Calculated properties

Crystal & Space group & Functional & Result & experiment \\
\hline
V6GaSi & Pm-3 & r2SCAN & site magnetic moment (max.) 0.27 Bohr magnetons; J$_{s}$ 0.26 T; absolute DOS spin polarization at E$_{F}$ 41 % & - \\
CdThF$_{6}$ & P2$_{1}$/m & r2SCAN & formation enthalpy -3.7 eV per atom & - \\
Li$_{2}$Hf$_{2}$CN$_{2}$ & R$\bar{3}$m & r2SCAN & formation enthalpy -1.3 eV per atom & - \\
AgAsH$_{4}$S$_{4}$ & C2 & HSE06 & calculated smallest direct gap 2.65 eV & - \\
Ac$_{3}$SbSe$_{3}$ & R3c & PBEsol, harmonic & lowest non-acoustic phonon frequency at Γ using the PBEsol functional (negative values denote imaginary modes) 60 1/cm; highest zone-centre vibrational frequency in PBEsol neglecting LO–TO splitting 151 1/cm; PBEsol frequency of the softest cell-doubling mode (negative values denote imaginary modes) 40 1/cm; most negative imaginary-mode wavenumber calculated with the PBEsol functional (0 if none) 0 1/cm; ω$_{max}$ (PBEsol phonons) 164 1/cm; PBEsol mean phonon frequency ⟨ω⟩ 104 1/cm & - \\
SrH$_{2}$ & Fm$\bar{3}$m & r2SCAN & mean atomic volume 17 Å³ per atom & SrH2 (Pnma): volume = 14.93 Å³/atom (293 K, diffraction) \\
CaMnPF & P4/nmm & r2SCAN & mass per unit volume 3.69 g cm⁻³; E$_{coh}$ 4.62 eV per atom & - \\
ordered Ga$_{0.5}$Al$_{0.5}$Te & Pna2$_{1}$ & r2SCAN+D4 & formation enthalpy -0.3 eV per atom & - \\
MgHfF$_{6}$ & R$\bar{3}$ & r2SCAN & mean atomic volume 15 Å³ per atom & - \\
MnPtO4 & P2/m & r2SCAN & formation enthalpy -1.3 eV per atom & - \\
chalcopyrite-type ZnGeP$_{2}$ & - & r2SCAN+rVV10 & calculated VBM–CBM gap 1.4 eV & band gap = 2.2 eV (chalcopyrite, 0 K, direct) \\
AgAl$_{3}$S$_{5}$ & P2$_{1}$ & r2SCAN+rVV10 & formation enthalpy -1.1 eV per atom & - \\
PNH2Br3 & P1 & r2SCAN+D4 & magnetic moment per atom 0.0 μB per atom & - \\
KBO$_{2}$ & R$\bar{3}$c & r2SCAN & formation enthalpy -2.5 eV per atom & formation enthalpy = -994.96 kJ/mol (298 K) \\
Al$_{3}$CrO$_{6}$ & P$\bar{1}$ & r2SCAN+U & formation enthalpy -3.1 eV per atom & - \\
CaHg$_{2}$ & P6/mmm & r2SCAN & mass per unit volume 9.69 g cm⁻³; E$_{compound}$ − E$_{competing}$ phases -35 meV/atom; E$_{coh}$ 1.53 eV per atom; electronic DOS g(E$_{F}$) 0.42 per eV per atom & - \\
Cu2HgSCl2 & C2/m & r2SCAN+rVV10 & mean atomic volume 21 Å³ per atom & - \\
LiBaP$_{7}$ & Ama2 & HSE06 & calculated VBM–CBM gap 2.1 eV & - \\
Na$_{2}$MnO$_{2}$ & P$\bar{1}$ & r2SCAN & formation enthalpy -1.6 eV per atom & - \\
EuIr$_{2}$Ga$_{2}$ & I4/mmm & r2SCAN & site magnetic moment (max.) 6.78 Bohr magnetons; J$_{s}$ 0.89 T; absolute DOS spin polarization at E$_{F}$ 69 %; FM stabilisation energy against the most favourable competing order 32 meV per magnetic atom & - \\
rhombohedral BiAlO$_{3}$ & - & r2SCAN+rVV10 & formation enthalpy -2.3 eV per atom & - \\
MnPdF$_{6}$ & R$\bar{3}$ & r2SCAN & mass per unit volume 4.70 g cm⁻³; E$_{coh}$ 3.79 eV per atom & - \\
KNbS$_{2}$ & P6$_{3}$/mmc & r2SCAN & reaction energy for loss of sulfur as a solid 2.42 eV per atom; first-stage gravimetric sulfur release capacity 4.1 % & - \\
PbNiO3 & R-3 & r2SCAN+U & mass per unit volume 8.68 g cm⁻³; E$_{compound}$ − E$_{competing}$ phases 44 meV/atom & - \\